DFT results

Sn₆Se₄S in C2, no. 5 was studied in DFT (PBEsol), where its volume per atom equals 25.6 Å3/atom.
Within r2SCAN meta-GGA, Ni₂TiSi₂ in P4/nmm, no. 129 is found to have a volume per atom of 12.7 Å3/atom.
Sc4In4Te7Se in R3m was studied in MACE-MPA-0 (machine-learned potential), where its volume per atom equals 30.6 Å3/atom.
Ti2GeO6 in C222 was studied in DFT (PBEsol), where its volume per atom equals 18.8 Å3/atom.
Within DFT (PBEsol), InCaSrN in Cmcm, no. 63 is found to have a volume per atom of 23.6 Å3/atom.
ZnAu₃ in Pm3̄m, no. 221 was studied in SG4, where its volume per atom equals 16.2 Å3/atom. In experiments on ZnAu3 (Cmce), the volume is 16.26 Å³/atom (diffraction).
Within DFT (PBEsol), In3BiS2SeTe3 in Imm2 is found to have a volume per atom of 26.6 Å3/atom.
Ni₅PdTe₈ in F4̄3m, no. 216 was studied in r2SCAN meta-GGA, where its volume per atom equals 22.3 Å3/atom.